Calculated properties

With DFT (r2SCAN), we obtain for a (010)-oriented surface of monoclinic Al₃NPSb (space group Cm) (7.3 Å thick) an electron affinity (EA) of 3.78 eV.
With MACE-MPA-0 (machine-learned potential), we obtain for tetragonal YInGa₄Sc₂N₈ (space group I4̄m2) a G_Hill of 36.54 GPa, a Young's modulus (Voigt–Reuss–Hill average) of 98.78 GPa, a highest Γ-point phonon frequency of the simulation cell of 617.5 cm-1 and a ΔE_mix vs. P4̄2m InGa₂ScN₄ and P4̄2m YGa₂ScN₄ of 2.689 meV/atom.
Calculations on a (110)-oriented surface of D03 Fe₃Co (8.0 Å thick) with PET-OMat-S (machine-learned potential) yield a surface energy γ of 2.45 J/m2.
Calculations on Hf2SnSiO8 (space group Pmm2) with RPBE (remark: doubtful) yield a hole effective mass (harmonic mean over directions) of 2.598 m_0.
Calculations on the neutral point defect Ti(Hf) in trigonal HfTiVN₃ (space group P3m1) (supercell size: 24 atoms, reference: pure elements) with PET-OMat-S (machine-learned potential) yield an E_form of 0.04 eV.
Calculations on trigonal MgBe₃O₄ (space group P3m1) with DFT-PBE yield a static dielectric constant of 8.7.
With revPBE, we obtain for the point defect Ba(K) in rhombohedral KPd₂O₃ (space group R3̄m) (1 out of 8) (remark: doubtful: a missing or small moment may come from starting with too little spin, or none) a net spin magnetic moment per cell of 0.000 μB and a largest local spin magnetic moment μ_spin of 0.000 μB.
Calculations on the (10-10) surface of Nb2CN (space group R-3m) (4.5 Å film) with DFT-PBEsol yield a computed band gap of 0.00 eV.
With DFT (r2SCAN), we obtain for the point defect Au(Hg) in B2 LiHg (1 out of 16) an average DOS within approximately ±0.4 eV of the Fermi level of 0.295 states/eV per atom.
Calculations on a 2D slab of hexagonal BN (space group P6̄m2) (5-layer slab) with DFT (LDA) yield an electron affinity (EA) of 1.87 eV. Experiment gives BN (cubic, F-43m) an electron affinity of -0.3 eV.
With PET-OMat-S (machine-learned potential), we obtain for the (110) surface of VPtSi (space group F-43m) (8.1 Å film) a surface energy γ of 1.69 J/m2.
With DFT-PBE, we obtain for monoclinic ordered Sn₀.₂₅Ge₀.₂₅Si₀.₅O₂ (space group Pm) a hole effective mass (harmonic mean over directions) of 1.563 m_0 and a ΔE_mix vs. Pmn21 GeSiO₄ and Pmn21 SnSiO₄ of 17.68 meV/atom.
Calculations on orthorhombic CrTaO₄ (space group Cmmm) (-3% biaxial strain in the (001) plane, {001} in the parent tetragonal cell) with DFT-PBE yield a largest local spin magnetic moment μ_spin of 2.770 μB.
Calculations on a (001)-oriented surface of orthorhombic MgSiO₃ (space group Pnma) (9.7 Å thick) with DFT-PBEsol yield a computed band gap of 3.30 eV. Experimentally, bulk MgSiO3 (enstatite, Pbca) has a band gap of 8.8 eV (300 K, normal-incidence specular reflectance).
Calculations on a (001)-oriented surface of baddeleyite (ZrO₂) (10.4 Å thick) with DFT-PBE (remark: doubtful: it includes the strain energy of another functional's geometry) yield a surface energy γ of 1.21 J/m2. In experiments on ZrO2 (monoclinic, P21/c), the mean surface energy is 1.9 J/m² (surface enthalpy, derived from experimental data).
Calculations on tetragonal chalcocite (Cu₂S) with DFT (r2SCAN) yield a length of lattice vector a of 4.059 Å, a lattice parameter c of 10.60 Å, a ρ_calc of 6.051 g/cm3, an avg. NN distance rNN of 2.272 Å and a separation of the closest pair of atoms of 2.272 Å. Experimentally, it has a = 3.996, c = 11.287 Å (diffraction) and a density of 5.93 g/cm³ (tetragonal, quenched high-pressure form, specific gravity).